According to MACE-MPA-0+D3(BJ) (machine-learned potential), SnSi2S6 (C2) has a compression modulus of 33 GPa. According to DFT-PBE, ScAlO3 perovskite (under biaxial strain of +2.4% in the (001) plane) (remark: without LO-TO splitting) has a highest-frequency Γ mode without LO–TO splitting of 663 cm^-1. At the DFT-PBE level, Ca2PbSn5 (#47) (remark: doubtful: it includes the strain energy of another functional's geometry) shows a formation enthalpy of -0.34 eV atom⁻¹. In experiments on AgCrS2 (R3m), the ordered moment is 2.66 μB (for Cr, at 1.5 K, by neutron diffraction, on a powder). According to DFT-PBEsol, AgCrS2 (#12) (+2.4% equibiaxial strain in (001), other strain components zero) has a largest local magnetic moment (spin contribution) of 2.650 μ_B, a strain energy of 15.26 meV/atom and an average of the two in-plane principal stresses (tension taken as positive) of 5.481 GPa. At the WC level, Ni2VSb (#225) shows a density of states within about 0.2 eV of the Fermi energy of 1.081 states/eV per atom, a mean Fermi velocity ⟨vF⟩ of 2.021 10⁵ m/s, a spin polarization around the Fermi energy of 58.85 % and a largest local magnetic moment (spin contribution) of 1.453 μ_B. According to DFT-PBE, Mg3Al (#221) has a V/N of 21.0 Å³ per atom. In the lab, Zr2Ni (I4/mcm) shows a volume of 18.32 Å³/atom (diffraction). According to PET-OMat-S (machine-learned potential), C16 Zr2Ni has a V/N of 18.5 Å³ per atom. According to rev-vdW-DF2, PbSnBr2I2 (#6) (under biaxial strain of +2.4% in the (001) plane) has a maximum first-shell Sn–neighbour separation r_max of 3.324 Å and a relative change in the (001) interplanar spacing of -2.686 %. According to DFT-PBEsol, LuGa2AlO6 (#8) (remark: doubtful) has a harmonic average of the effective mass of holes over crystal directions of 2.774 m0. As measured, ScIn3 (Pm-3m) has a volume of 22.18 Å³/atom (diffraction). According to PET-OMat-S (machine-learned potential), AuCu3-type ScIn3 (#221) has a V/N of 23.5 Å³ per atom. According to GFN1-xTB (tight binding), ordered W0.25Mo0.75S2 (#187) (remark: doubtful: it relaxed to a cell whose proportions differ from the given one's by over 8%) has a compression modulus of 56 GPa. At the SCAN level, an isolated sheet of GeO shows an electron affinity (EA) of 2.97 eV. At the DFT-PBE level, MnP2FeO6 (#146) (under biaxial strain of -0.5% in the (0001) plane) shows a net magnetization of 0.10 μB/atom. At the RPBE level, TiMo6Al (#200) shows a V/N of 16.0 Å³ per atom. At the DFT-PBE level, Cr2PI (#31) (+2% uniaxial deformation along [001], cell otherwise fixed) shows a density of states within about 0.2 eV of the Fermi energy of 0.668 states/eV per atom, a largest local magnetic moment (spin contribution) of 3.110 μ_B, a strain energy of 1.846 meV/atom and a uniaxial tensile stress (negative in compression) of 1.586 GPa. According to revPBE, CuCd4As3 (#187) has a V/N of 23.8 Å³ per atom.